Simulation summary

[HISS] cubic V6IrNi [Pm-3], substitutional cobalt on the nickel site (Co_Ni), 1 in 4: average DOS within approximately ±0.4 eV of the Fermi level = 0.577 states/eV per atom
[optPBE-vdW] monoclinic Y2LuScS6 [C2/m]: enthalpy of formation = -2.24 eV per atom
[DFT-r2SCAN] monoclinic MgLaCu2Si2 [C2/m], neutral missing lanthanum atom (VLa), 24-atom cell: average DOS within approximately ±0.4 eV of the Fermi level = 0.357 states/eV per atom
[DFT (LDA)] Sr2Hg4In2BiSb [Cm]: average DOS within approximately ±0.4 eV of the Fermi level = 0.311 states/eV per atom
[DFT-r2SCAN] rhombohedral BaMnS2O8 [R-3], substitutional hydrogen on the oxygen site (HO) (3-fold site), 1 in 32 (remark: doubtful: a label or description may not fit the structure that was computed): mean shortest interatomic distance from the doping site = 1.596 angstrom
[HISS+SOC] PtB [I4/mmm], (100) surface, 5.7 Å film (remark: doubtful: it includes the strain energy of another functional's geometry): surface energy σ = 2.24 J m-2
[DFT-PBEsol] FeNi2 [P-3m1], Mn substituting for Ni, 1 in 18: average DOS within approximately ±0.4 eV of the Fermi level = 1.155 states/eV per atom, spin polarization near the Fermi level = -31.27 %, M_tot per cell = 36.59 Bohr magnetons, max. atomic spin moment m_s = 3.022 Bohr magnetons
[DFT-r2SCAN] FeCoPt4Ni2 [I4/mmm], (100) surface, 5.7 Å film (remark: doubtful: it includes the strain energy of another functional's geometry): surface energy σ = 2.29 J m-2
[DFT-r2SCAN] tetragonal Ca2MnPt4Ga3 [P-4m2], neutral interstitial nitrogen (N_i), 30-atom cell: average DOS within approximately ±0.4 eV of the Fermi level = 0.376 states/eV per atom, spin polarization near the Fermi level = 2.79 %, M_tot per cell = 12.42 Bohr magnetons
[DFT-r2SCAN] tetragonal BaPt2As2 [I4/mmm]: lattice constant a = 4.539 angstrom, lattice parameter c = 20.41 angstrom, density = 10.70 g/cm^3, average nearest-neighbor distance ⟨d_NN⟩ = 2.739 angstrom, smallest interatomic separation = 2.524 angstrom
[DFT-PBEsol] monoclinic Ag5Al6 [C2/m], (001) face, 13.3 Å film (remark: doubtful): average DOS within approximately ±0.2 eV of the Fermi level = 0.379 states/eV per atom
[DFT-r2SCAN] Cd5ZnS5Te [P3m1], Ga substituting for Cd (site 1 of 5), 1 in 20: lattice constant a = 4.177 angstrom, lattice parameter c = 20.51 angstrom, mean dopant-site bond length (CN = 4) = 2.381 angstrom, relative change in mean atomic volume = -0.228 %
[DFT-PBEsol] cubic ScIrCoGa [F-43m], (110) face, 6.4 Å film: surface energy σ = 1.93 J m-2
[DFT-HSE06] orthorhombic Cd2GaNO2 [Cmc2_1]: density = 6.505 g/cm^3, average nearest-neighbor distance ⟨d_NN⟩ = 1.998 angstrom, lattice constant a = 10.35 angstrom, b-axis lattice constant = 6.059 angstrom, lattice parameter c = 5.545 angstrom, average nearest-neighbor distance around Cd (CN = 4) = 2.235 angstrom
[DFT-r2SCAN] orthorhombic IrGe [Pnma]: lattice constant a = 5.565 angstrom, b-axis lattice constant = 3.581 angstrom, lattice parameter c = 6.279 angstrom, density = 14.06 g/cm^3, average nearest-neighbor distance ⟨d_NN⟩ = 2.478 angstrom, smallest interatomic separation = 2.478 angstrom [measured: a = 5.605, b = 3.484, c = 6.296 Å (orthorhombic MnP-type, Pnma setting, single crystal X-ray diffraction, on the paper's own axes)]
[DFT (LDA)] CsCl-type uranium monoarsenide, substitutional lead on the arsenic site (PbAs), 1 in 16: ΔE_sub = 2.47 eV